First-principles data

Q: What does rVV10 give for CdI2-type germanium diiodide (space group P3̄m1, No. 164) (-0.75% equibiaxial strain in (0001))?
A: The volume is 36.1 Å³ per atom.
Experiment gives unstrained GeI2 (P-6m2) a volume of 32.94 Å³/atom (diffraction).

Task: estimate the r2SCAN result for magnesium cadmium zinc oxide (Mg₂CdZn₃O₆) (space group P3m1, No. 156) (+0.8% equibiaxial strain in (101̄0)).
Answer: volume 10.2 Å³ per atom

Q: What does PBEsol give for intermetallic Sc₉Hf₂Zr (space group Immm, No. 71)?
A: The volume is 22.7 Å³ per atom.

Q: What does PBEsol give for Zn₃Pb₃Se₅Te (space group P3m1, No. 156)?
A: The volume is 29.7 Å³ per atom.

Q: What does HSE06 give for BaSr2Ca2O5 (space group C2/m)?
A: The volume is 16.6 Å³ per atom.

Q: What does HSE06+D3(BJ) give for InGaSSe (space group R3m)?
A: The volume is 24.3 Å³ per atom.

Q: What does BLYP give for cesium potassium rhodium fluoride (Cs₂KRhF₆) (space group Fm3̄m, No. 225)?
A: The volume is 20.2 Å³ per atom.

Task: estimate the MACE-MPA-0 (machine-learned potential) result for BaTa₂As₂O₁₁ (space group R3̄m, No. 166).
Answer: volume 16.3 Å³ per atom

Task: estimate the AM05 result for Ta3W5 (space group Cmmm).
Answer: volume 16.1 Å³ per atom

Q: What does HISS give for PZT 50/50 (space group Cm, No. 8) (-1.5% equibiaxial strain in (010))?
A: The volume is 13.3 Å³ per atom.

Task: estimate the mBEEF result for c-zirconia.
Answer: volume 11.0 Å³ per atom
When it is measured, the volume is 10.99 Å³/atom (diffraction).

Task: estimate the r2SCAN result for Al₅P₂AsN₂ (space group I4̄m2, No. 119).
Answer: volume 16.1 Å³ per atom

Task: estimate the WC result for YCoNiB2 (space group I-4m2).
Answer: volume 11.4 Å³ per atom

Task: estimate the HSE06 result for ZrInSe (space group P4/nmm).
Answer: volume 21.6 Å³ per atom

Task: estimate the HSE06 result for calcium lanthanum ruthenium phosphide (CaLaRu₄P₄) (space group Cmmm, No. 65).
Answer: volume 16.4 Å³ per atom

Task: estimate the HSE12 result for Ta₄CN₃ (space group P2/m, No. 10).
Answer: volume 10.6 Å³ per atom

Task: estimate the r2SCAN result for intermetallic Fe₂Ni (space group C2/m, No. 12).
Answer: volume 11.6 Å³ per atom

Task: estimate the MS2 result for intermetallic ScPdGa₅ (space group P4/mmm, No. 123).
Answer: volume 17.0 Å³ per atom

Task: estimate the MACE-MPA-0 (machine-learned potential) result for intermetallic HfNiZn₂ (space group F4̄3m, No. 216).
Answer: volume 14.9 Å³ per atom

Task: estimate the PBEsol result for Ca4SnP (space group P4/mmm).
Answer: volume 30.0 Å³ per atom

Q: What does PBEsol give for cobalt metavanadate (space group C2/m, No. 12)?
A: The volume is 12.5 Å³ per atom.
Experimentally, CoV2O6 (C2) has a volume of 11.12 Å³/atom (diffraction).

Q: What does MS-PBEl give for intermetallic AgZr₃ (space group P6̄m2, No. 187)?
A: The volume is 21.8 Å³ per atom.
In experiments on AgZr3 (P4/mmm), the volume is 20.78 Å³/atom (diffraction).

Q: What does PBEsol give for CsGaBr3 (space group P-1)?
A: The volume is 38.6 Å³ per atom.

Q: What does HISS give for intermetallic TiGa₂Al₃ (space group P4̄m2, No. 115)?
A: The volume is 16.6 Å³ per atom.

Q: What does r²SCAN-L give for calcium magnesium arsenide (CaMg₅As₄) (space group P3̄m1, No. 164)?
A: The volume is 21.9 Å³ per atom.

Task: estimate the LDA result for intermetallic MgMoCu₂ (space group P4/mmm, No. 123).
Answer: volume 13.4 Å³ per atom

Q: What does PBEsol give for CsKAuSb (space group Ama2)?
A: The volume is 37.0 Å³ per atom.

Q: What does PBEsol give for AuZrPO₅ (space group C2/c, No. 15)?
A: The volume is 13.9 Å³ per atom.

Q: What does r²SCAN+D3(BJ) give for ordered Ge₀.₅Si₀.₅C (space group P6̄m2, No. 187) (at a pressure of 1.5 GPa)?
A: The volume is 14.3 Å³ per atom.

Q: What does LDA give for Au₂ZnGeS₄ (space group I4̄, No. 82)?
A: The volume is 20.4 Å³ per atom.

Q: What does r2SCAN give for alpha-Al₄SiC₄ (-0.75% equibiaxial strain in (0001))?
A: The volume is 11.1 Å³ per atom.
When unstrained Al4SiC4 (P63mc) is measured, the volume is 11.20 Å³/atom (298 K, diffraction).

Task: estimate the r²SCAN-L result for Ta3W2 (space group I4/mmm).
Answer: volume 17.2 Å³ per atom